1. simple cubic Bi: r²SCAN K_0 50 GPa [observed: Bi (I, R-3m): bulk modulus = 31.5 GPa]
2. HfOS (No. 198): r²SCAN G_H 64.88 GPa, Young's modulus (Voigt–Reuss–Hill average) 170.3 GPa, single-crystal elastic constant C11 235.9 GPa, single-crystal elastic constant C12 109.0 GPa, single-crystal elastic constant C44 65.85 GPa
3. TiTaNbC3 (P3m1): MACE-MPA-0 (machine-learned potential) single-crystal elastic constant C44 230.6 GPa, Poisson's ratio (Hill) 0.236, polycrystalline P-wave velocity 8.069 km s⁻¹, transverse wave speed c_T in a polycrystalline solid 4.742 km s⁻¹, Debye temperature from elastic constants 705.3 K
4. CsNaClI (No. 123): PET-OMAD-S (machine-learned potential) ΔE_f -1.5 eV/atom
5. AlMo₄C₃ (No. 194), -1.5% [11-20] uniaxial strain: PBEsol near-Fermi-level density of states (DOS, window half-width ≈ 0.4 eV) 0.688 states/eV per atom, E_strain 2.593 meV per atom, applied uniaxial stress (σ > 0 for tension) -4.268 GPa
6. ZrHfO₄, two-dimensional (2D) nanosheet, -1% in-plane uniaxial strain perpendicular to the shortest lattice vector: PBEsol lattice parameter a 3.236 angstrom, lattice constant b 5.537 angstrom, mean nearest-neighbour distance 2.083 angstrom, vertical distance between the top and bottom atoms 1.931 angstrom, shortest O–X distance (X in the first shell) 2.073 angstrom, longest O–X distance (X = first-shell neighbor) 2.103 angstrom
7. BiCuS₂ (No. 38): PBE+D3 near-Fermi-level density of states (DOS, window half-width ≈ 0.2 eV) 0.249 states/eV per atom, mean Fermi velocity ⟨v_F⟩ 4.374 10⁵ m/s
8. cubic TiBaO₃, +0.5% [110] uniaxial strain: PBEsol volume 13 Å³/atom [observed: unstrained TiBaO3 (Pm-3m): volume = 12.86 Å³/atom (diffraction)]
9. NiCoFe₂ (No. 38): MACE-MPA-0 (machine-learned potential) (remark: doubtful: it relaxed to a cell whose proportions differ from the given one's by over 8%) volume 11 Å³/atom
10. CoIr₂Ru₃ (No. 164), -0.75% [0001] uniaxial strain: PBE net spin moment 0.2 Bohr magnetons per atom
11. FeGeSi (No. 46), moments aligned ferromagnetically: r²SCAN near-Fermi-level density of states (DOS, window half-width ≈ 0.4 eV) 0.331 states/eV per atom, spin polarization near the Fermi level -15.22 %, largest local spin magnetic moment μ_spin 1.440 μ_B
12. NbHfGe₂O₈ (No. 82): PBE (remark: doubtful) near-Fermi-level density of states (DOS, window half-width ≈ 0.4 eV) 0.229 states/eV per atom
13. Ni₂CoSi₆ (No. 139), +2% axial strain along [100] at fixed cross-section: GFN1-xTB (tight binding) E_strain 3.023 meV per atom, applied uniaxial stress (σ > 0 for tension) 3.166 GPa
14. ZrHfSi₂O₈ (No. 21), +0.5% [100] uniaxial strain: PBE calculated smallest direct gap 3.616 eV
15. CrNiSe2 (P-3m1), at 2.5 GPa: HSE06 largest local spin magnetic moment μ_spin 3.204 μ_B
16. Ti3CoPd2Ge3 (Amm2): MACE-MPA-0 (machine-learned potential) ΔE_f -0.7 eV/atom